When CdGePSb in No. 160 is calculated with DFT-PBE, the D(E) averaged from about 0.2 eV below to about 0.2 eV above EF is 0.528 states/eV per atom and the average Fermi velocity is 3.913 10⁵ m/s.

When NiFe intermetallic in No. 166 is calculated with DFT-PBE, the mean atomic volume is 11.3 A^3/atom. In the lab, NiFe (P4/mmm) shows a volume of 11.49 Å³/atom (diffraction).